First-principles data

At the PBEsol level, InPO4 (Pnma, No. 62) (-2.4% uniaxial deformation along [010]) shows a ΔE vs. the undeformed cell of 3.217 meV/atom and a stress along the uniaxial loading direction (positive for tension) of -3.154 GPa.

At the r2SCAN level, InGa2As3 (Imm2, No. 44) shows a theoretical bandgap energy of 0.50 eV.

At the r2SCAN level, Cs2HfCl6 (Fm-3m) shows a formation energy from the elements of -2.34 eV per atom.

According to HSE06@PBE, Sn2SiGeO8 (Cmmm, No. 65) has a theoretical bandgap energy of 3.31 eV.

At the rev-vdW-DF2 level, zinc-blende SnGe shows a V/N of 30.3 Å³/atom.

At the GW (G0W0@PBE) level, In3P2As (Imm2) shows a theoretical bandgap energy of 0.97 eV.

According to PBEsol, CoNiSi4 (C2/m, No. 12) (biaxially strained by -0.8% in the (001) plane) has a DOS near E_F (about ±0.4 eV) of 0.179 states/eV per atom, a ΔE vs. the undeformed cell of 1.414 meV/atom and an average in-plane stress (tensile positive) of -2.196 GPa.

According to PBEsol, Sc4GaAl3N8 (Pm, No. 6) has a formation energy from the elements of -1.50 eV per atom.

According to PBE+D3, In2GaAlO6 (P-6m2, No. 187) (remark: doubtful: it includes the strain energy of another functional's geometry) has a formation energy from the elements of -2.02 eV per atom.

According to MACE-MPA-0 (machine-learned potential), Fe2Co2PtNi (P4mm, No. 99) has a V/N of 12.3 Å³/atom.

According to PBE, SrGeTeSe6 (P312, No. 149) has a V/N of 29.8 Å³/atom.

At the WC level, CrMn2S3 (C2/m) shows a DOS near E_F (about ±0.4 eV) of 0.533 states/eV per atom, a spin polarization around the Fermi energy of -28.15 % and a maximum local spin moment of 2.945 μB.

At the PBE level, CdPbTe2 (P3m1) shows a conduction-band effective mass of 0.33 m0.

At the PBEsol level, Co3Ni4Cu3 (P3m1, No. 156) (biaxially strained by -3% in the (0001) plane) shows a lattice parameter along the a axis of 2.393 Å, a c of 20.61 Å, a volumetric mass density of 9.784 g/cm3, a nearest-neighbor distance averaged over all atoms of 2.393 Å, a shortest center-to-vertex distance in the Co coordination polyhedron of 2.393 Å and a d_max from Co to its first coordination shell of 2.536 Å.

At the PET-OMat-S (machine-learned potential) level, Hg2TeS (R-3m, No. 166) shows a c44 of 15.50 GPa, a Poisson's ratio from the Hill-averaged bulk and shear moduli of 0.381, a longitudinal wave velocity of the polycrystalline aggregate of 2.752 km/s, a v_t (polycrystal) of 1.208 km/s and an elastic-constant Debye temperature T_D of 138.2 K.

At the PBE+U level, Eu2MnSi2O7 (P-42_1m, No. 113) shows a maximum local spin moment of 6.730 μB. When Eu2MnSi2O7 (P-421m) is measured, the ordered moment is 7.3 μB (for Eu, 3 K, neutron powder diffraction).

At the r2SCAN level, Cu3V2Sb4 (P63/mmc) (-1.5% uniaxial strain along [1-100]) shows a DOS near E_F (about ±0.4 eV) of 0.428 states/eV per atom, a ΔE vs. the undeformed cell of 2.264 meV/atom and a stress along the uniaxial loading direction (positive for tension) of -2.501 GPa.

According to GW (G0W0@PBE), GaAl2Sb3 (P3m1, No. 156) has a theoretical direct gap E_g,dir of 1.128 eV.

At the CHGNet 0.3.0+D3(BJ) (machine-learned potential) level, AlBN2 (Pmc21) (+2% uniaxial strain along [100]) shows a V/N of 8.1 Å³/atom.

According to r2SCAN, PtCuIn (F-43m, No. 216) has a lowest q = 0 optical phonon frequency ν_opt (minus sign if imaginary) of 111.5 cm⁻¹.

According to PBEsol, 2H-CuGaO2 has a bulk modulus B_0 of 168 GPa. In the lab, CuGaO2 (delafossite, R-3m) shows a bulk modulus of 202 GPa (powder).

At the PBEsol level, Mg3SSeTe (Imm2, No. 44) (remark: doubtful) shows an orientationally averaged effective hole mass (harmonic average) of 0.706 m0.

At the PBEsol level, RbSO2F (P2_1/m, No. 11) (biaxially strained by -1% in the (001) plane) shows a theoretical bandgap energy of 4.08 eV.

At the PBE level, FeCoPdAu (Pmmm, No. 47) shows a net magnetic moment μ of 1.28 Bohr magnetons per atom.

At the r²SCAN+SOC level, InF3 (Pm-3m, No. 221) (using the ScF3 cell parameters) shows a Hill-averaged shear modulus G_H of 37.83 GPa, a Young's modulus (Voigt–Reuss–Hill average) of 103.9 GPa, a c11 of 325.5 GPa, a c12 of 41.67 GPa, a c44 of 8.59 GPa and a Poisson's ratio from the Hill-averaged bulk and shear moduli of 0.373.

According to rev-vdW-DF2, Cr2OSBr2 (Pmm2) has a net magnetic moment μ of 1.00 Bohr magnetons per atom.

According to r2SCAN, alpha-Ta has a V/N of 18.2 Å³/atom. Experimentally, Ta (Im-3m) has a volume of 18.01 Å³/atom (diffraction).

At the MACE-MPA-0 (machine-learned potential) level, CdMnTe2 (C2/m, No. 12) shows a V/N of 26.7 Å³/atom.

At the revPBE+D3(BJ) level, monoclinic Na2CO3 (biaxially strained by +2.4% in the (100) plane) (remark: doubtful) shows an orientationally averaged effective hole mass (harmonic average) of 3.073 m0.

At the PBE level, PtNi5 (Cmmm) (+2% uniaxial strain along [001]) shows a d_max from Ni to its first coordination shell of 2.602 Å and a mean transverse normal strain of -0.693 %.

According to PBEsol, Fe3Co2Ni7 (Amm2, No. 38) (+1% uniaxial deformation along [001]) has a d_max from Fe to its first coordination shell of 2.509 Å and a mean transverse normal strain of -0.287 %.

At the MACE-MPA-0 (machine-learned potential) level, ZrV4N5 (R-3m, No. 166) shows a formation energy from the elements of -1.14 eV per atom.